Calculated properties

- barium thiosilicate (Ba2SiS4) (space group No. 40), neutral S-on-Si antisite defect, supercell size: 28 atoms: DD-PBE0 calculated widest gap near the Fermi level 2.954 eV, calculated gap between filled and empty levels 2.954 eV
- Ca4BiTe2Br (space group No. 139), (100) surface, 12.5 Å thin film: r²SCAN ionization potential 4.22 eV
- Zr2Cu2P3 (space group No. 2): r²SCAN lattice constant a 3.673 Å, lattice constant b 6.999 Å, lattice constant c 9.228 Å
- InAlGa3BP6 (space group No. 8): MACE-MPA-0 (machine-learned potential) shear modulus (Hill average) 39.04 GPa, Young's modulus (Hill average) 100.9 GPa, highest zone-centre vibration of the computed cell 486.1 cm⁻¹, energy of mixing from InGa4BP6 and InAl4BP6 in the Cm structure 0.721 meV/atom, Poisson's ratio (Hill average) 0.292, Vickers hardness (empirical estimate) 5.894 GPa
- palmierite-type Ba3Nb2O8, Au-on-Nb substitution, substitution level 1/4: GGA-PBEsol (remark: doubtful: the moment doesn't fit the electron count, so bands are partly filled on this k-mesh) net spin moment of the cell 1.625 μB, largest spin moment on one atom 0.454 μB
- Ca6NiAs2 (space group No. 189), neutral Ni-on-As antisite defect, supercell size: 27 atoms: r2SCAN+rVV10 density of states within about 0.4 eV of the Fermi level 0.481 states/eV per atom
- NbNi2 (space group No. 63), (110) surface, 7.7 Å thin film: MACE-MPA-0 (machine-learned potential) surface energy 2.32 J/m2
- PdAl4Si (space group R-3m), Zn substituting for Al (4-fold site), 1 in 16: GGA-PBEsol (remark: doubtful) substitution energy 0.24 eV
- MgHg4Te5 (space group No. 8), Bi-on-Te substitution (site 5 of 5), substitution level 1/15: r2SCAN+D3(BJ)+SOC (remark: doubtful: it includes the strain energy of another functional's geometry) substitution energy 1.42 eV
- ScInTe3 (space group No. 9), Bi-on-Te substitution (next to 1 In and 2 Sc), substitution level 1/18: HSE (remark: doubtful: it includes the strain energy of another functional's geometry) substitution energy 2.17 eV
- Pd4CuSn (space group No. 12), (010) surface, 8.6 Å thin film: BEEF-vdW (remark: doubtful: it includes the strain energy of another functional's geometry) surface energy 1.31 J/m2
- NbSn3S8, Ta-on-Nb substitution in a sheet, substitution level 1/4: r²SCAN work function 5.74 eV
- strontium yttrium oxide (SrY2O4) (space group No. 227): r²SCAN Poisson's ratio (Hill average) 0.343, longitudinal speed of sound in a polycrystal 6.067 km/s, transverse speed of sound in a polycrystal 2.963 km/s, elastic Debye temperature 387.4 K [experiment: SrY2O4 (Pnma): longitudinal speed of sound = 6.175 km/s (polycrystal, 99% dense, ultrasonic pulse-echo), transverse speed of sound = 3.479 km/s (polycrystal, 99% dense, ultrasonic pulse-echo), Debye temperature = 471 K (polycrystal, from elastic constants, from room-temperature sound velocities, ultrasonic pulse-echo)]
- HfTi5V2N4 (space group No. 6), Mo-on-vanadium substitution (site 1 of 2), doped with 25% molybdenum: GGA-PBEsol density of states within about 0.4 eV of the Fermi level 0.558 states/eV per atom
- MgIn2 (space group No. 15), (001) surface, 6.9 Å thin film: HSE (remark: doubtful: it includes the strain energy of another functional's geometry) surface energy 0.64 J/m2
- TiNb2Sn (space group P42/mmc): r²SCAN density of states within about 0.4 eV of the Fermi level 1.164 states/eV per atom
- LaPd5Ag2 (space group No. 139): HSE (remark: doubtful: it includes the strain energy of another functional's geometry) formation energy -0.57 eV/atom
- MnCo2Se6 (space group No. 12): r2SCAN+rVV10 magnetic moment 0.31 μB/atom
- 4Hb-tantalum disulfide (space group No. 194), 2D slab, number of layers: 1: r²SCAN work function 5.12 eV [experiment: TaS2 (P-3m1): work function = 5.2 eV]
- Cu3SbSe4 (space group No. 121), Pt-on-Sb substitution, substitution level 1/4: r²SCAN substitution energy 0.46 eV
- Fe2Pd3Ni, slab model of the (100) surface, thickness ≈ 12 Å, indexed as {112} in the underlying tetragonal cell: GGA-PBEsol magnetic moment 1.33 μB/atom
- BaIrRhGa5 (space group No. 12): r²SCAN calculated band gap 0.00 eV
- Sc3RuRh2Ga3 (space group No. 189), (10-10) surface, 12.6 Å thin film: HSE work function 3.85 eV
- TiCo6Al5 (space group No. 65), (010) surface, 18.1 Å thin film: HSE12 (remark: doubtful: it includes the strain energy of another functional's geometry) surface energy 2.12 J/m2